DFT results

Q: What does r2SCAN give for lanthanum orthophosphate (I-42m, No. 121)?
A: The volume is 14 Å^3/atom.
Measurements on LaPO4 (P21/c) find a volume of 12.79 Å³/atom (diffraction).

Task: estimate the PBEsol+DMFT at 600 K with a fixed double counting result for Fe4TlSb12 (Im-3, No. 204) (double counting: fixed, kelvin: 600).
Answer: share of the density of states projected onto magnetic ions at the poorer gap edge in dynamical mean-field theory (0 if there is no gap or a wide band sets it) 0.0 %

Q: What does r2SCAN give for ThNiCu (P6/mmm, No. 191)?
A: The ρ_calc is 10.45 g/cm3, the formation energy with respect to competing phases is 14 meV/atom, the cohesive energy (E_coh) is 5.11 eV atom⁻¹ and the total DOS at the Fermi energy is 0.69 per eV per atom.

Task: estimate the r2SCAN result for SrIr3Si2 (P6/mmm).
Answer: volume 17 Å^3/atom

Q: What does PBE give for 3R-copper scandium oxide?
A: The theoretical direct gap E_g^dir is 2.25 eV.
Experiment gives it an optical gap of 3.88 eV (3-layer polytype, powder, UV-vis absorption spectra).

Task: estimate the r2SCAN+U result for KPdCrF6 (P42/mmc).
Answer: maximum magnetic moment on an individual atom 2.48 μ_B, μ_0M 0.43 T and FM stabilisation energy against the most favourable competing order 18 meV per magnetic atom

Task: estimate the r2SCAN+U+rVV10 result for NiVOF5 (Pc, No. 7).
Answer: theoretical direct gap E_g^dir 1.84 eV

Q: What does r2SCAN give for Ba5Al12 (Immm, No. 71)?
A: The volume is 29 Å^3/atom.